Simulation summary

* orthorhombic InScYN3 [Pmmm, #47], neutral yttrium self-interstitial (Y_i), 24 atoms/cell: PBE maximum host-atom displacement 1.612 Å
* trigonal InGaSb2 (11-20) surface [P3m1, #156], 9.1 Å thick: PBE specific surface energy 0.30 J m⁻²
* WMoSe4 [P-6m2], neutral W interstitial, 24-atom cell: PBE+D3(BJ) maximum host-atom displacement 1.044 Å
* Co2Ni2Cu, (001) film, about 12 Å thick (on the ordered crystal's own axes): PW91 magnetization M 0.92 μ_B/atom
* cubic aluminum trichloride [Pm-3m, #221]: PBEsol V/N 24.9 Å3/atom [experiment: AlCl3 (C2/m): volume = 22.09 Å³/atom (diffraction)]
* rock-salt cadmium(II) sulfide [Fm-3m, #225], manganese substitutional on cadmium (MnCd), 1 of 16 replaced: SevenNet-l3i5 (machine-learned potential) substitution energy E_sub -0.01 eV
* monoclinic TaLuLaAsO8 [Cm, #8]: PBEsol V/N 12.4 Å3/atom
* trigonal Ga4In8PNSb10 [P3m1, #156]: PBEsol crystallographic density D_x 5.652 g/cm3, mean NN distance 2.616 Å, length of lattice vector a 4.385 Å, cell parameter along the c axis 43.40 Å, average nearest-neighbor distance around P (CN = 4) 2.574 Å, average nearest-neighbor distance around N (CN = 4) 2.404 Å
* orthorhombic CaSr3Si8 [C222, #21]: PBEsol V/N 21.7 Å3/atom
* tetragonal barium tin tetrafluoride [P4/nmm, #129]: r²SCAN+D3(BJ) E_f -3.38 eV per atom
* rutile germanium oxide (101) surface, 9.6 Å thick: HSE06@PBE calculated smallest direct gap 2.930 eV [experiment: bulk GeO2 (rutile, P42/mnm): band gap = 4.6 eV (single crystal, spectroscopic ellipsometry)]
* hexagonal Cu4ZnCa [P-6m2, #187]: PBEsol V/N 15.0 Å3/atom